| Compound | Space group | Case | expt. | Functional | Remark | Ionization potential [eV] |
|---|---|---|---|---|---|---|
| As2Se3 | C2/m, No. 12 | 2D sheet, 1 ML | - | HSE06@PBE | - | 5.38 |
| KYS2 | R-3m | (11-20) surface, 6.1 Å film | - | hybrid DFT (HSE06) | - | 4.88 |
| monoclinic ZrO2 | P21/c | (001) surface, 7.8 Å film | - | RPBE | - | 6.71 |
| (11-20) Al3NPAs surface | P3m1, No. 156 | film 7.3 angstroms in thickness | - | WC | - | 5.17 |
| CrPS4 | C2/m, No. 12 | 2D sheet, thickness of 2 layers | - | DFT (LDA) | - | 5.79 |
| (11-20) GaAl3N3P surface | P3m1, No. 156 | film 8.3 angstroms in thickness | - | DFT (r2SCAN) | - | 4.72 |
| TlInS2-II | R-3m | (11-20) surface, 7.7 Å film | - | WC | - | 5.44 |
| (010) BiSb3Se2Te4 surface | Cm, No. 8 | film 6.3 angstroms in thickness | - | r2SCAN+D4 | - | 4.83 |
| orthorhombic CaCl2 | Pnnm | (010) surface, 16.0 Å film | - | DFT-PBEsol | - | 7.82 |
| (100) β-Ga2O3 surface | - | film 6.0 angstroms in thickness | - | DFT-PBE | - | 7.18 |
| Cd5Se4Te | I-4m2 | (100) surface, 4.5 Å film | - | revPBE | - | 5.43 |
| (001) α-cristobalite SiO2 surface | - | film 5.3 angstroms in thickness | SiO2 (amorphous): ionisation energy = 9.4 eV | DFT-PBE | - | 8.05 |
| Cs2PtBr6 | - | (110) film, about 8 Å thick (on the ordered crystal's own axes), with F for the outermost Br | - | HSE06@PBE | - | 6.83 |
| (110) cubic GaN surface | - | film 11.1 angstroms in thickness | GaN (P63mc): ionisation energy = 7.5 eV (p-type; sum of electron affinity and band gap) | optB86b-vdW | - | 5.97 |
| Sc4InN5 | I4/m | (001) surface, 4.5 Å film | - | DFT (LDA) | - | 4.27 |
| sodium zinc cadmium sulfide (Na4ZnCdS4) | I222, No. 23 | (001) slab, film 10.9 angstroms in thickness | - | DFT-PBEsol | - | 4.87 |
| VF4 | - | O substituting for F (1-fold site) in a sheet, 12.5% O | - | PW91 | - | 7.64 |
| (11-20) ordered Na0.75Li0.25S surface | P-6m2, No. 187 | film 10.8 angstroms in thickness | - | HSE06@PBE | - | 4.86 |
| zinc selenide (ZnSe) | - | (110) slab, film 12.0 angstroms in thickness | ionisation energy = 6.82 eV ((110) face, photothreshold) | DFT-PBEsol | - | 5.67 |
| alpha-GeSe | - | 2D sheet, 1 ML | GeSe (orthorhombic (GeS-type, Pnma)): ionisation energy = 5.47 eV (photoemission) | DFT (LDA) | - | 4.80 |
| (010) γ-AlH3 surface | - | film 3.7 angstroms in thickness | - | DFT-PBEsol | - | 6.09 |
| beta-GaS | - | 2D sheet, thickness of 4 layers | GaS (P63/mmc): ionisation energy = 6.5 eV | DFT (r2SCAN) | - | 5.96 |
| Bi2InSbTe3Se3 | - | neutral Se_Te center (next to 1 Bi and 2 In) in a sheet, calculated in a cell of 20 atoms | - | HSE06@PBE | doubtful | 5.72 |
| sodium antimonide (NaSb) | P2_1/c, No. 14 | (001) slab, film 11.2 angstroms in thickness | - | HSE06@PBE | - | 3.83 |